DFT results

scheelite-type strontium molybdate(VI), substitutional Ba on the Sr site (Ba_{Sr}), 1 in every 8 substituted
functional: r2SCAN
lattice constant a: 5.439 Å
lattice parameter c: 12.08 Å
average nearest-neighbor distance at the 8-coordinate dopant site: 2.701 Å
volume change per atom: 1.839 %

Cu2MnSiSe4 [#31], substitutional Ga on the Si site (Ga_{Si}), 1 in every 4 substituted
functional: r2SCAN
lattice constant a: 7.903 Å
b: 6.774 Å
lattice parameter c: 6.519 Å
average nearest-neighbor distance at the 4-coordinate dopant site: 2.408 Å
volume change per atom: 0.591 %

Ir3B2 [#43]
functional: r2SCAN
lattice constant a: 10.11 Å
b: 12.09 Å
lattice parameter c: 3.888 Å

CdHgZnS3 [P1], Li substituting for Zn, 1 in 4
functional: rev-vdW-DF2
lattice constant a: 4.089 Å
b: 6.592 Å
lattice parameter c: 10.05 Å
average nearest-neighbor distance at the 4-coordinate dopant site: 2.497 Å
volume change per atom: -0.696 %

MgLaCu2Si2 [#12], substitutional Au on the Cu site (Au_{Cu}), 1 in every 8 substituted
functional: r2SCAN
lattice constant a: 7.220 Å
b: 4.168 Å
lattice parameter c: 7.195 Å
average nearest-neighbor distance at the 7-coordinate dopant site: 2.672 Å
volume change per atom: 1.597 %

Sb2AsSe2 [#12], substitutional P on the Sb site (P_{Sb}) (3-fold site), 1 in every 12 substituted
functional: r2SCAN+D3(BJ)
lattice constant a: 11.13 Å
b: 3.989 Å
lattice parameter c: 12.98 Å
average nearest-neighbor distance at the 3-coordinate dopant site: 2.369 Å
volume change per atom: -1.075 %

Sr2Cu [#62]
functional: r2SCAN
lattice constant a: 6.924 Å
b: 4.317 Å
lattice parameter c: 15.62 Å

CsCl-type IrAl
functional: r2SCAN
lattice constant a: 2.995 Å
lab value: a = 2.987 Å